Simulation summary

When NiCu (I4_1/amd) (+2.25% biaxial strain in the (001) plane) is calculated with EAM (force field), the volume is 11.7 Å³ per atom.

When MgCu2SnS4 (I-4) (-0.75% uniaxial strain along [001]) is calculated with GLLB-SC, the electron effective mass is 0.20 electron masses.

When Cu7Zn (P2/m) (+1.6% biaxial strain in the (001) plane) is calculated with PBE+D3(BJ), the density of states at the Fermi level is 0.290 states/eV per atom.

When Ga7Te10 (R32) (-2% biaxial strain in the (0001) plane) is calculated with PET-MAD-S 1.6 (machine-learned potential), the volume is 31.3 Å³ per atom. When unstrained Ga7Te10 (R32) is measured, the volume is 31.10 Å³/atom (diffraction).

We ran DFT-PBE on RuNiAl4 (I4/mmm) (-1% biaxial strain in the (001) plane) and found that its density of states within about 0.2 eV of the Fermi level is 0.446 states/eV per atom.

We ran DFT-PBE on Zr4RuPt3Si4 (Pm) (+2% uniaxial strain along [010]) and found that its volume is 16.6 Å³ per atom.

We ran optB88-vdW on LaAlPb (I41md) and found that its density of states within about 0.2 eV of the Fermi level is 0.492 states/eV per atom.

When Rb3FeF6 (Fm-3m) is calculated with DFT-r2SCAN, the magnetic moment is 0.50 μB per atom.

When NiAgCu2 (R-3m) is calculated with DFT-PBEsol, the lattice constant a is 2.630 Å, the lattice constant c is 25.15 Å, the density is 9.715 g/cm³ and the mean distance to the nearest neighbour is 2.506 Å.

We ran DFT-PBEsol on TiN (Fm-3m) (on the lattice of InN) and found that its elastic constant C44 is 118.7 GPa.

We ran PET-MAD-S 1.6 (machine-learned potential) on β-MoGe2 (I4/mmm) (-0.5% biaxial strain in the (001) plane) and found that its volume is 14.9 Å³ per atom. In the lab, unstrained MoGe2 (Pnma) shows a volume of 15.65 Å³/atom (diffraction).

When BaScInSi2 (Cmmm) is calculated with DFT-PBE, the volume is 25.2 Å³ per atom.